DFT results

crystal, space group, system, functional, remark, result, measured
TiHf2N2, "C2/m, monoclinic", -, MS1, doubtful: it includes the strain energy of another functional's geometry, energy of formation -1.49 eV per atom, -
Hg2MgSSe2(010) surface, "Cmc2_1, orthorhombic", slab thickness = 7.3 Å, hybrid DFT (HSE06), -, calculated band gap 2.04 eV, -
PtRh2V, "Ama2, orthorhombic", "neutral Rh on the vanadium site (Rh(V)), 32-atom simulation cell", DFT-PBEsol, -, density of states within about 0.4 eV of the Fermi level 0.964 states/eV per atom, -
wolframite-type ScTaO4, P2/c, "Ag substituting for Sc, 25% Ag", hybrid DFT (HSE06), -, lattice constant a 4.797 Å; lattice constant b 5.711 Å; lattice constant c 5.127 Å; mean distance from the doped site to its 6 nearest neighbours 2.151 Å; change in volume per atom 0.752 %, -
InGa2As3, C2221, "(110) surface, 11.0 Å film", hybrid DFT (HSE06), -, surface energy 0.87 J/m², -
ULi2N2, "P-3m1, trigonal", -, PBEsol+SOC, doubtful, "density of states within about 0.4 eV of the Fermi level 0.822 states/eV per atom; largest spin moment on one atom 1.103 μB; largest orbital moment on one atom, in size 1.322 μB", -
Al2Cu2Ag(100) surface, "P4/mbm, tetragonal", slab thickness = 7.1 Å, EAM (force field), -, surface energy 1.21 J/m², -
AgPd3Ca2Sb4, "P-4m2, tetragonal", "neutral vacancy on the Sb sublattice (VSb) (site 1 of 3), relative to the pure elements, supercell of 30 atoms", DFT (r2SCAN), -, defect formation energy 0.84 eV, -
RuBaO3, "P6_3mc, hexagonal", -, SG4, -, volume 14.2 Å³ per atom, RuBaO3 (R-3m): volume = 13.78 Å³/atom (diffraction)
Rh6In3B2Sn2, "P-62m, hexagonal", "neutral In on the Sn site (InSn), 26-atom simulation cell", DFT (r2SCAN), -, mean outward shift of the defect site's first shell of neighbours 0.028 Å; largest shift of a host atom 0.033 Å, -
NbIr, P4/mmm, -, DFT (r2SCAN), -, lattice constant a 2.859 Å; lattice constant c 3.874 Å, "a = 2.848, c = 3.859 Å (diffraction)"
ZnLa3N, "R-3c, rhombohedral", -, SevenNet-l3i5 (machine-learned potential), -, energy of formation -0.75 eV per atom, -
Ga4Te2SeS, -, "neutral vacancy on the Ga sublattice (VGa) (site 5 of 8) in a sheet, 32-atom simulation cell", TM, -, net spin moment of the cell 1 μB; largest spin moment on one atom 0.233 μB, -
Ru2RhCo3Al6, P1, "Mn substituting for Co (site 1 of 3), 1 in 9", DFT (r2SCAN), "doubtful: the cells may be in different spin or electronic states, so their differences needn't come from the stated change", density of states within about 0.4 eV of the Fermi level 0.296 states/eV per atom, -
CrW3B4, "P1, triclinic", "C-on-B substitution (CB) (site 4 of 4), 1 in every 16 substituted", DFT (LDA), doubtful: it includes the strain energy of another functional's geometry, substitution energy 2.13 eV, -
Pb8SeS5Te2, Fmm2, -, DFT-PBEsol, doubtful: the cell's symmetry or starting geometry may have kept it from a lower structure, energy of mixing from Pb4Se3Te and Pb4S3Te in the Fmmm structure 8.868 meV/atom, -
ScAlN2, P-4m2, -, DFT (LDA), -, shear modulus (Hill average) 60.55 GPa; Young's modulus (Hill average) 162.9 GPa; energy of mixing from AlN and ScN in the F-43m structure 108.6 meV/atom; Poisson's ratio (Hill average) 0.345; longitudinal speed of sound in a polycrystal 8.595 km/s; transverse speed of sound in a polycrystal 4.180 km/s, -
Zn5Hg2Se7, "Imm2, orthorhombic", "Cu-on-Hg substitution (CuHg), 1 in every 4 substituted", DFT (LDA), "doubtful: the moment doesn't fit the electron count, so bands are partly filled on this k-mesh", net spin moment of the cell 0.529 μB; largest spin moment on one atom 0.139 μB, -
SnIn3Cu4, "Pmm2, orthorhombic", "Ga-on-In substitution (GaIn) (site 2 of 3), 1 in every 12 substituted", hybrid DFT (HSE06), doubtful: it includes the strain energy of another functional's geometry, substitution energy 0.00 eV, -
NiSc(110) surface, "Pm-3m, cubic", slab thickness = 4.4 Å, TM, doubtful: it includes the strain energy of another functional's geometry, surface energy 1.58 J/m², -
CeTeCl(100) surface, "P4/nmm, tetragonal", slab thickness = 6.6 Å, DFT-PBEsol, -, mean distance to the nearest neighbour 2.929 Å; distance between the film's outermost nuclei 7.076 Å; shortest distance between two atoms 2.760 Å, -
InNi2Zr2Sb, "I-42d, tetragonal", -, HSEsol, doubtful, hole mass (harmonic mean over directions) 0.576 m_e, -
MoSi2-type Ti2Pd, I4/mmm, "Bi substituting for Pd, 1 in 9", r2SCAN+SOC, doubtful, substitution energy 1.81 eV, -
Sb2S3, "P2_1/c, monoclinic", -, TASK, -, calculated widest gap near the Fermi level 2.385 eV; calculated gap between filled and empty levels 2.385 eV, "Sb2S3 (orthorhombic, Pnma): band gap = 1.7 eV (300 K)"
Ag2Te3Mo3O16, "C2, monoclinic", "neutral vacancy on the O sublattice (VO) (site 4 of 8), relative to the pure elements, supercell of 24 atoms", DFT (r2SCAN), -, defect formation energy 2.70 eV, -
AlHf2Ge4, "P-4m2, tetragonal", "Nb-on-Hf substitution (NbHf), 1 in every 8 substituted", DFT-PBEsol, -, substitution energy 0.49 eV, -
IrMo, -, "slab cut parallel to the (110) plane, roughly 10 Å in thickness, corresponding to a {100} face of the cubic parent", vdW-DF-cx, -, work function 4.79 eV, -
CuIr4Y2P3, "P-4m2, tetragonal", -, vdW-DF-cx, -, density of states within about 0.4 eV of the Fermi level 0.364 states/eV per atom, -
SrNiAgGe, P4/nmm, "(100) surface, 5.9 Å film", vdW-DF3-opt2, -, density of states within about 0.2 eV of the Fermi level 0.375 states/eV per atom, -
AlRu2Sc3(110) surface, "P4/mmm, tetragonal", slab thickness = 4.6 Å, hybrid DFT (HSE06), doubtful: it includes the strain energy of another functional's geometry, surface energy 1.82 J/m², -
NiCu5Al6, Cmmm, "(010) surface, 6.2 Å film", DFT (r2SCAN), -, surface energy 1.04 J/m², -
Zn3HgS4, "P3m1, trigonal", -, hybrid DFT (HSE06), -, lattice constant a 3.911 Å; lattice constant c 12.90 Å; density 5.101 g/cm³; mean distance to the nearest neighbour 2.369 Å; shortest distance between two atoms 2.336 Å, -